First-principles data

HISS predicts that NbAl2 in Pmmn has a calculated band gap of 0.00 eV.

r2SCAN predicts that Ta4NbV2 in Cmmm has a mass per unit volume of 12.90 g cm⁻³, a mean nearest-neighbour distance of 2.640 Å, a lattice parameter a of 5.093 Å, a unit-cell parameter b of 8.622 Å, a unit cell dimension c of 5.384 Å and a mean interatomic distance between vanadium and its 4 nearest neighbouring atoms of 2.525 Å.

HSE06+D3(BJ) predicts that rhombohedral F1 H1 O1 Th1 in #166 has an atomic volume of 12.6 Å3/atom.

PBEsol predicts that SrMgC2O6 in R-3 (+2% biaxial strain in the (0001) plane) (remark: without LO-TO splitting) has a highest Γ-point phonon frequency of 1423 cm⁻¹.

HSE12 predicts that rhombohedral B1 N1 Zr3 in #155 (at the lattice parameters of Zr₃CN) has an electronic density of states near the Fermi level (within about 0.2 eV) of 0.344 states/eV per atom.

HSEsol predicts that orthorhombic Ni2 Ta1 Ti3 in #42 (at the lattice parameters of Zr₃TaNi₂) has a calculated band gap of 0.00 eV.

HSE06 gives Al2BNP2 in Cm an effective mass of electrons of 0.31 m_e.

HSEsol gives MgCdSTe in P3m1 (-0.5% uniaxial strain along [0001]) a calculated band gap of 1.48 eV.

HSE06 predicts that cubic Cu1 In4 in #221 has a calculated band gap of 0.00 eV.

MACE-MPA-0 (machine-learned potential) gives trigonal Al2 As3 B1 in #156 ((0001) in-plane biaxial strain of +2%) an atomic volume of 21.1 Å3/atom.

r2SCAN gives orthorhombic Ge1 O8 Si1 Sn2 in #44 a calculated minimum vertical band gap of 2.562 eV.

HSE06 predicts that cubic In1 N1 in #216 (+2% [110] uniaxial strain, lateral dimensions fixed) has a calculated band gap of 0.38 eV. In the lab, unstrained In1 N1 (zincblende, F-43m) shows a band gap of 0.61 eV (direct).

r2SCAN gives K2NaLiTeSe in I212121 a mean interatomic distance between selenium and its 4 nearest neighbouring atoms of 2.807 Å.

LDA gives Ru2CoAl3 in Cmmm an electronic density of states near the Fermi level (within about 0.2 eV) of 0.745 states/eV per atom.

PBEsol predicts that tetragonal Ge1 Mg1 S4 Zn1 in #82 (at the lattice parameters of CdZnGeS₄) has a calculated minimum vertical band gap of 2.281 eV.

HSE06 predicts that rhombohedral Ba1 F6 Si1 in #166 has a calculated minimum vertical band gap of 10.16 eV.

SevenNet-l3i5 (machine-learned potential) predicts that monoclinic La1 O4 Ta1 in #15 has an atomic volume of 14.1 Å3/atom. When La1 O4 Ta1 (Cmc21) is measured, the volume is 13.70 Å³/atom (diffraction).

PET-OMat-S (machine-learned potential) predicts that Mn₂AlB₂ MAB phase (+2% [100] uniaxial strain) has a lowest ω_opt(Γ) (< 0 if imaginary) of 217.4 cm⁻¹.

PBEsol predicts that hexagonal N3 Ta2 W1 in #190 has a calculated band gap of 0.00 eV.

r2SCAN gives Sr3Ca3GeO8 in C2/m (-1.5% biaxial strain in the (001) plane) a lowest ω_opt(Γ) (< 0 if imaginary) of 77.63 cm⁻¹, an ε∞ (isotropic average) of 3.406 and a mean long-wavelength refractive index of 1.845.

GFN1-xTB (tight binding) predicts that orthorhombic B2 N1 P1 in #31 has a hole effective mass (harmonic mean over directions) of 0.407 m_e, a Voigt–Reuss–Hill shear modulus of 187.8 GPa, a VRH Young's modulus of 442.8 GPa, a polycrystalline Poisson's ratio ν (Hill average) of 0.179 and a HV (empirical estimate) of 28.36 GPa.

r2SCAN+SOC gives monoclinic Al2 Ga4 N4 P1 Sb1 in #8 ((100) in-plane biaxial strain of +3%) an atomic volume of 15.3 Å3/atom.

r2SCAN gives BaCaCu4In2 in Pmm2 a mass per unit volume of 6.382 g cm⁻³, a mean nearest-neighbour distance of 2.688 Å, a lattice parameter a of 4.100 Å, a unit-cell parameter b of 5.508 Å, a unit cell dimension c of 7.620 Å and a mean interatomic distance between calcium and its 13 nearest neighbouring atoms of 3.324 Å.

HSE06 gives Sn2Ge3Si3 in R3m a ΔHf of 0.11 eV atom⁻¹.